| Compound | Space group | Case | Functional | Remark | Computed Eg [eV] | experiment |
|---|---|---|---|---|---|---|
| AgCu2Al | I4/mmm, No. 139 | - | DFT-HSE06 | - | 0.00 | - |
| MgZnO2 | P63mc | at 3 GPa | GLLB-SC | - | 3.96 | Mg0.5Zn0.5O (alloy): band gap = 4.5 eV (film) |
| Be6S5O | P31m, No. 157 | -0.8% biaxial strain in the (0001) plane | DFT-HSE06 | - | 4.40 | - |
| RbAuSe | Cmcm, No. 63 | on the lattice of CsAuSe | r²SCANh | - | 2.64 | - |
| TiFe2Co2Au | Imm2, No. 44 | +2% biaxial strain in the (001) plane | DFT (LDA) | doubtful | 0.00 | - |
| AISe (AgInSe2) | P3m1, No. 156 | - | DFT-HSE06 | - | 0.00 | AgInSe2 (chalcopyrite, I-42d): band gap = 1.24 eV (direct) |
| TaSi2 | Fddd | +6.75% shear strain between [100] and [001] | optB88-vdW | - | 0.00 | unstrained TaSi2 (P6422): band gap = 0 eV (a metal, no gap) |
| VMoO2 | R-3m, No. 166 | - | DFT-HSE06 | - | 0.00 | - |
| InVO4 | Cmcm | - | DFT-HSE06 | - | 4.66 | - |
| Al2PAs | R3m, No. 160 | +1.5% biaxial strain in the (0001) plane | DFT-HSE06 | - | 2.12 | - |
| YSc3In2N6 | P3m1, No. 156 | +3% biaxial strain in the (10-10) plane | DFT (LDA) | - | 0.27 | - |
| Be4CdTe5 | I-4m2, No. 119 | - | DFT (LDA) | - | 1.58 | - |